First-principles data

| compound | symmetry | theory | remark | result | lab value |
|---|---|---|---|---|---|
| CuAs$_{2}$O$_{4}$ | P4$_{2}$/mbc, No. 135 | optB88-vdW | - | c$_{33}$ 140 GPa; c$_{44}$ 9.1 GPa; c$_{66}$ 24.3 GPa | - |
| K$_{2}$Au$_{2}$SnS$_{4}$ | P$\bar{1}$, No. 2 | vdW-DF2 | - | ΔE$_{f}$ -0.82 eV/atom | - |
| rock-salt RbCl | Fm$\bar{3}$m, No. 225 | HSE06+D3 | - | calculated direct band gap 6.42 eV | band gap 8.2 eV (NaCl type) |
| β-MnS | - | r2SCAN+rVV10 | with HSE06's ε∞ | maximum phonon frequency at Γ with the non-analytical term correction 354 cm^-1; ω$_{LO}$(q → 0) 354 cm^-1 | - |
| defect chalcopyrite HgGa$_{2}$S$_{4}$ | - | HSEsol | - | calculated direct band gap 2.66 eV | smallest direct gap 2.84 eV |
| RhSn$_{2}$ | I4/mcm, No. 140 | OFR2 | - | volume per atom 19.4 Å3/atom | volume 19.37 Å³/atom (diffraction) |
| FeGe(OH)$_{6}$ | P1, No. 1 | PBE0 | - | calculated direct band gap 4.25 eV | - |
| OsSb$_{2}$ | Pnnm, No. 58 | RPBE | - | cell parameter a 6.044 Å; b-axis lattice constant 6.798 Å; lattice constant c 3.276 Å | a = 5.938, b = 6.696, c = 3.204 Å (298 K, diffraction, on the paper's own axes) |
| CrF$_{3}$ | R$\bar{3}$c, No. 167 | revTPSS | - | cell parameter a 5.070 Å; lattice constant c 13.249 Å | a = 4.98, c = 13.22 Å (trigonal) |
| orthorhombic SnSe | Pnma, No. 62 | revPBE, Reuss's bound, as under hydrostatic pressure | - | compression modulus 12 GPa | bulk modulus 31 GPa (isothermal) |
| β-FeB | Pnma | revPBE | - | m$_{spin}$(Fe) 1.25 μB | ordered moment 1.1 μB (for Fe, 4 K, magnetisation) |
| wolframite-type ZnWO$_{4}$ | - | PET-MAD (a learned potential that was trained on r2SCAN), at its own relaxed structure and not DFT's | - | ΔE$_{f}$ -2.15 eV/atom | formation enthalpy -293 kcal/mol (298 K) |
| Cu$_{2}$MnAl Heusler alloy | Fm$\bar{3}$m, No. 225 | BEEF-vdW | - | volume per atom 13.4 Å3/atom | volume 13.17 Å³/atom (diffraction) |
| dolomite CaMg(CO$_{3}$)$_{2}$ | - | r2SCAN+rVV10 | - | c$_{33}$ 119 GPa; c$_{44}$ 44.2 GPa; c$_{66}$ 72.4 GPa | C33 113 GPa (dolomite, 298 K), C44 39.8 GPa (dolomite, 298 K) |
| Cs$_{2}$ZnGe$_{3}$Te$_{8}$ | P2$_{1}$2$_{1}$2$_{1}$, No. 19 | vdW-DF2 | - | cell parameter a 8.505 Å; b-axis lattice constant 13.851 Å; lattice constant c 19.709 Å | a = 8.134, b = 13.114, c = 18.826 Å (293 K, diffraction, on the paper's own axes) |
| inverse spinel NiFe$_{2}$O$_{4}$ | Imma, No. 74 | HSE06+D3 | D3 may have made this false | calculated band-gap energy 2.57 eV | - |